DFT results

| Crystal | Space group | Method | V/N [Å³/atom] | measured |
|---|---|---|---|---|
| ordered Ta<sub>0.5</sub>Nb<sub>0.5</sub>C | Pmm2 | PET-OMAD-S (machine-learned potential) | 11 | - |
| Ti<sub>2</sub>TaPd<sub>3</sub>Si<sub>3</sub> | Amm2 | GGA-PBEsol | 15 | - |
| YTi<sub>2</sub>AlN<sub>4</sub> | P-42m | PET-MAD-S 1.6 (machine-learned potential) | 13 | - |
| Cd3GeS4 | R3m | GGA-PBEsol | 20 | - |
| CrB-type YGe | Cmcm | PET-MAD-S 1.6 (machine-learned potential) | 23 | - |
| MnP-type NiGe | - | GGA-PBEsol | 13 | volume 13.40 Å³/atom (diffraction) |
| ordered In<sub>0.25</sub>Ga<sub>0.75</sub>As | Amm2 | GGA-PBE | 25 | - |
| PbBr<sub>2</sub> | P4<sub>2</sub>/mnm | GGA-PBEsol | 37 | PbBr2 (Pnma): volume 30.32 Å³/atom (diffraction) |
| ordered Cd<sub>0.5</sub>Hg<sub>0.5</sub>Br<sub>2</sub> | C2/m | PET-OMAD-S+D3(BJ) (machine-learned potential) | 27 | - |
| C54 TiSi<sub>2</sub> | Fddd | PET-OMAD-S (machine-learned potential) | 14 | volume 14.14 Å³/atom (diffraction) |
| VGaO<sub>3</sub> | R-3 | GGA-PBEsol | 10 | - |
| CSi<sub>2</sub> | Cm | GGA-PBEsol | 13 | - |